Calculated properties

We ran HSE06 on spinel CdGa2O4 (No. 227) and found that its calculated least direct gap is 3.51 eV, its density is 6.57 g/cm³ and its energy above competing phases is -5 meV/atom. In the lab, it shows a band gap of 3.5 eV (powder, diffuse reflectance) and a density of 6.62 g/cm³ (spinel, X-ray density).